Computed values

formula	space group	case	functional	remark	result	experimental value
HgCu2	P-3m1, no. 164	-	LAK	doubtful	mean Fermi velocity 10.31 10⁵ m/s	-
wurtzite CdS	P63mc	-	PET-OMat-S (machine-learned potential)	-	volume 26 Å³/atom	volume 25.12 Å³/atom (diffraction)
Pb2ZrNbO6	P4/mmm, no. 123	-	PBEsol	-	theoretical band gap 0.0 eV	-
molybdenum trioxide	-	sheet	PBEsol	-	electron affinity 6.8 eV	-
Li4RuIrO6	C2, no. 5	-	SevenNet-l3i5 (machine-learned potential)	without LO-TO splitting	highest zone-center phonon 558 cm-1	-
alpha-cobalt	P63/mmc, no. 194	-0.8% biaxial strain in the (0001) plane	PW91	-	magnetic moment 1.5 μB/atom	unstrained Co (P63/mmc): saturation moment per atom 1.72 μB (extrapolated to 0 K)
PbCl2	-	sheet, +4.5% biaxial strain in its plane	WC	-	energy relative to the unstrained cell 14.09 meV/atom; mean in-plane stress, positive in tension 0.891 N/m	-
YAl4BN6	P3m1, no. 156	-	PET-OMat-S (machine-learned potential)	-	elastic constant C11 -1782 GPa; elastic constant C12 2186 GPa; elastic constant C13 94.77 GPa; elastic constant C33 366.9 GPa; elastic constant C44 -137.9 GPa	-
thortveitite-type Ca2As2O7	C2/m	-	PBEsol	-	mean distance from the Ca site to its 6 nearest neighbours 2.337 Å	-
LaYGa2O6	I-42m, no. 121	-	LDA	doubtful: it includes the strain energy of another functional's geometry	formation energy -3.0 eV/atom	-
CaRuO2Se	P4/mmm	at 10 GPa	PBE	-	density of states within about 0.2 eV of the Fermi level 0.526 states/eV per atom	-
ordered In0.5Ga0.5As	P3m1, no. 156	-	GFN1-xTB (tight binding)	-	volume 25 Å³/atom	-
InB7N8	Cmm2, no. 35	at 2 GPa	rev-vdW-DF2	-	longest distance from B to its first shell of neighbours 1.539 Å; change in volume -4.746 %	-
Al4TeSeS2	P3m1, no. 156	at 6 GPa	rVV10	without LO-TO splitting	highest zone-center phonon 485 cm-1	-
tantalum(V) nitride	Imm2, no. 44	-1.5% biaxial strain in the (001) plane	LDA	-	hole mass (harmonic mean over directions) 0.433 m_e; energy relative to the unstrained cell 9.524 meV/atom; mean in-plane stress, positive in tension -9.059 GPa	-
TiW2NbO8	Pmmm, no. 47	+1% uniaxial strain along [010]	r²SCAN	-	density of states within about 0.4 eV of the Fermi level 0.465 states/eV per atom; energy relative to the unstrained cell 1.552 meV/atom; uniaxial stress, positive in tension 4.867 GPa	-
Ba2LaNbO6	C2/m, no. 12	-1.2% biaxial strain in the (001) plane	PBEsol	-	longest distance from Ba to its first shell of neighbours 2.754 Å; strain normal to the (001) plane 1.258 %	-
GeSb2SeTe3	-	sheet, +2.4% biaxial strain in its plane	PET-OMat-S (machine-learned potential)	-	energy relative to the unstrained cell 5.786 meV/atom; mean in-plane stress, positive in tension 1.639 N/m	-
Cu2GaBS4	I-4, no. 82	-	PET-MAD-S 1.6 (machine-learned potential)	-	elastic constant C44 62.47 GPa; Poisson's ratio (Hill average) 0.285; longitudinal speed of sound in a polycrystal 6.009 km/s; transverse speed of sound in a polycrystal 3.297 km/s; elastic Debye temperature 431.9 K	-
W3MoGe3Si5	P4mm, no. 99	+2.4% biaxial strain in the (001) plane, other dimensions held	PBE	-	theoretical band gap 0.0 eV	-
cubic perovskite calcium titanate	-	-	PET-OMat-S (machine-learned potential)	-	longitudinal speed of sound in a polycrystal 8.957 km/s; transverse speed of sound in a polycrystal 5.133 km/s; elastic Debye temperature 746.6 K	CaTiO3 (perovskite, Pnma): longitudinal speed of sound 8.84 km/s (isotropic aggregate), transverse speed of sound 5.07 km/s (isotropic aggregate), Debye temperature 750 K (from elastic constants, from room-temperature mean sound velocity)
PtAl2	P4/mmm	-	MACE-MPA-0 (machine-learned potential)	-	elastic constant C44 40.14 GPa	-
ordered Sn0.5Ge0.5O	P4mm, no. 99	-	rVV10	-	electron effective mass 0.30 m_e	-
GeSi8C3	Cm	-	LAK	-	density of states within about 0.4 eV of the Fermi level 0.078 states/eV per atom	-
CoCuAl3	P3m1	+1% biaxial strain in the (11-20) plane	PBEsol	-	strain normal to the (11-20) plane -0.596 %	-
TlAlAs2	P4/mmm, no. 123	at 4.5 GPa	PBEsol	-	lowest optical phonon at the zone centre (negative if imaginary) 60.25 cm⁻¹	-
AuBiH4	Cmmm	at 1 GPa	LDA	-	density of states within about 0.2 eV of the Fermi level 0.243 states/eV per atom	-
alpha-AuTi3	Pm-3m	-	PBEsol	-	formation energy -0.3 eV/atom	-
PtCd2	Fm-3m, no. 225	-	r2SCAN+SOC	-	density of states within about 0.2 eV of the Fermi level 0.301 states/eV per atom; mean Fermi velocity 10.63 10⁵ m/s	-
CdMg3S3Te	P3m1, no. 156	+1% biaxial strain in the (0001) plane	r²SCAN	-	hole mass (harmonic mean over directions) 0.510 m_e; energy relative to the unstrained cell 1.284 meV/atom; mean in-plane stress, positive in tension 0.858 GPa	-
Mn6PtNiN2	P4/mmm, no. 123	-1.2% biaxial strain in the (001) plane	r2SCAN+rVV10	-	volume 10 Å³/atom	-
GeBi3SbTe7	P3m1, no. 156	+1.2% uniaxial strain along [11-20]	rev-vdW-DF2	-	lattice constant a 4.372 Å; lattice constant c 23.78 Å; density 7.181 g/cm³; mean distance to the nearest neighbour 3.071 Å; shortest distance from Bi to its first shell of neighbours 3.077 Å; longest distance from Bi to its first shell of neighbours 3.277 Å	-